Computed values

NaTi2Cl6 in P-31m by r2SCAN -> volume 23.6 A^3/atom
PtSnMoS6 in P3m1 by r2SCAN+rVV10 -> volume 20.0 A^3/atom
magnesium cadmium zinc oxide (MgCdZn2O4) in No. 160, under biaxial strain of +2% in the (11-20) plane by PBEsol -> volume 13.1 A^3/atom
Cl6 Ge2 Li1 Na1 in No. 146 by vdW-DF2 -> volume 27.0 A^3/atom
VAu6Ni in P4/mmm by MACE-MPA-0 (machine-learned potential) -> volume 16.9 A^3/atom
ZnSnP14 in Pnma by PET-MAD-S 1.6 (machine-learned potential) -> volume 21.3 A^3/atom
C3H3IO2 in No. 64, at a pressure of 2 GPa by HSE06+D3(BJ) -> volume 11.7 A^3/atom; vs measured: C3H3IO2 (Cmce) at ambient pressure: volume = 13.97 Å³/atom (213 K, diffraction)
Hf2TiW3C2 in P3m1, +2.25% biaxial strain in the (0001) plane by PBEsol -> volume 15.1 A^3/atom
Fe4IrRhSi2 in P-4m2 by PET-OMat-S (machine-learned potential) -> volume 12.3 A^3/atom
HfNbZn6 in P4/mmm by SevenNet-l3i5 (machine-learned potential) -> volume 15.9 A^3/atom
silver indium sulfide (AgInS2) in No. 166, at a pressure of 4 GPa by PET-MAD-S 1.6 (machine-learned potential) -> volume 19.0 A^3/atom; vs measured: AgInS2 (R-3m) at ambient pressure: volume = 19.76 Å³/atom (diffraction)
Bi2 Ca1 O6 Si1 in No. 146 by SevenNet-l3i5 (machine-learned potential) -> volume 13.1 A^3/atom